DFT results

1. GaIn$_{2}$ScO$_{6}$ (space group R3, no. 146), -1.6% uniaxial strain along [11-20]: MACE-MPA-0+D3(BJ) (machine-learned potential) V/N 11.8 Å³ per atom
2. In$_{3}$AlO$_{6}$ (space group R$\bar{3}$, no. 148), R3 order with 12% unlike pairs: revTPSS (remark: doubtful: it includes the strain energy of another functional's geometry) formation enthalpy -1.90 eV atom⁻¹
3. PbSr (space group Cmcm, no. 63), +2% uniaxial strain along [100]: PBEsol unit cell dimension a 5.139 Å, b-axis length 12.15 Å, c lattice constant 4.586 Å, density ρ 6.841 g/cc, mean NN distance 3.252 Å, shortest bond length from Sr to its first coordination sphere 3.419 Å [experiment: PbSr (Cmcm): a = 5.018, b = 12.23, c = 4.648 Å (diffraction, on the paper's own axes)]
4. TiHfSr$_{2}$O$_{6}$ (space group Amm2, no. 38): r²SCAN (remark: doubtful) harmonic mean of the directional hole effective masses 1.405 m_e